Q: What does DFT (r2SCAN) give for cubic NaTaO3 (+3% uniaxial deformation along [001])?
A: The volume is 12.6 Å³ per atom.
In the lab, unstrained NaTaO3 (Pm-3m) shows a volume of 12.15 Å³/atom (diffraction).

Task: estimate the DFT (PBE) result for sanmartinite (ZnWO4) (under biaxial strain of +1% in the (100) plane).
Answer: volume 11.6 Å³ per atom
As measured, unstrained ZnWO4 (P2/c) has a volume of 11.07 Å³/atom (293 K, diffraction).

Task: estimate the MACE-MPA-0 (machine-learned potential) result for ordered W0.5Mo0.5Ru3 in P-6m2, no. 187.
Answer: volume 14.5 Å³ per atom

Task: estimate the PET-MAD-S 1.6 (machine-learned potential) result for Hf2VCN2 in Immm, no. 71 (under biaxial strain of -2.4% in the (001) plane).
Answer: volume 10.7 Å³ per atom

Task: estimate the DFT (PBEsol) result for ZrTiSiGe in Pm, no. 6 (-0.8% uniaxial deformation along [010]).
Answer: volume 16.4 Å³ per atom

Task: estimate the DFT (PBEsol) result for orthorhombic Ag2SO4 in Fddd.
Answer: volume 13.5 Å³ per atom
When it is measured, the volume is 13.40 Å³/atom (diffraction).

Q: What does DFT (PBE) give for WGeO4 in Pnna, no. 52 (under biaxial strain of -1% in the (010) plane)?
A: The volume is 13.5 Å³ per atom.

Task: estimate the DFT (PBEsol) result for ordered TiS1.5Te0.5 in R-3m, no. 166.
Answer: volume 20.3 Å³ per atom

Task: estimate the MACE-MPA-0+D3(BJ) (machine-learned potential) result for hafnium tin sulfide (HfSnS4) in P3m1, no. 156.
Answer: volume 21.9 Å³ per atom

Task: estimate the SevenNet-l3i5 (machine-learned potential) result for Cd2ZnTe3 in I-4m2.
Answer: volume 34.0 Å³ per atom

Task: estimate the DFT (PBEsol) result for gold aluminum telluride (AuAlTe2) in P3m1, no. 156 (under biaxial strain of -1.2% in the (0001) plane).
Answer: volume 29.8 Å³ per atom

Q: What does PET-OMAD-S+D3(BJ) (machine-learned potential) give for In3NAs2 in Imm2, no. 44 (under biaxial strain of +3% in the (001) plane)?
A: The volume is 23.0 Å³ per atom.

Task: estimate the PET-MAD-S 1.6 (machine-learned potential) result for HfZrGe2O8 in P2 (+0.5% biaxial strain in the (100) plane).
Answer: volume 12.2 Å³ per atom

Task: estimate the MACE-MPA-0 (machine-learned potential) result for NaPSeTe in P3m1, no. 156.
Answer: volume 31.4 Å³ per atom

Task: estimate the PET-OMat-S (machine-learned potential) result for NaNiO2 in P-1.
Answer: volume 10.2 Å³ per atom
As measured, NaNiO2 (C2/m) has a volume of 9.98 Å³/atom (diffraction).

Task: estimate the r2SCAN+D3(BJ) result for WSeTe in P6_3mc, no. 186.
Answer: volume 22.8 Å³ per atom